First-principles data

antifluorite Mg2Si was studied in r2SCAN, where its longitudinal speed of sound in a polycrystal equals 7.962 km/s, its transverse speed of sound in a polycrystal equals 5.064 km/s and its elastic Debye temperature equals 598.8 K. As measured, it has a Debye temperature of 578 K (from elastic constants, from measured elastic constants). rock-salt ZnO in Fm-3m, No. 225 was studied in PBEsol, where its longitudinal speed of sound in a polycrystal equals 6.365 km/s, its transverse speed of sound in a polycrystal equals 3.169 km/s and its elastic Debye temperature equals 496.4 K. Experiment gives ZnO (P63mc) a longitudinal speed of sound of 5.96 km/s (Voigt-Reuss-Hill average of measured elastic constants), a transverse speed of sound of 2.84 km/s (293 K) and a Debye temperature of 416 K. Within PET-OMAD-S (machine-learned potential), Mo is found to have a longitudinal speed of sound in a polycrystal of 6.060 km/s, a transverse speed of sound in a polycrystal of 2.981 km/s and an elastic Debye temperature of 401.1 K. When it is measured, the longitudinal speed of sound is 6.29 km/s (293 K), the transverse speed of sound is 3350 m/s, or 3.35 km/s (bcc) and the Debye temperature is 460 K (calorimetric, natural isotopic composition). Within HSE06, hexagonal BaCo3Pb2 in P6/mmm, No. 191 (remark: doubtful: the cell isn't fully relaxed) is found to have a longitudinal speed of sound in a polycrystal of 2.964 km/s, a transverse speed of sound in a polycrystal of 1.304 km/s and an elastic Debye temperature of 152.7 K.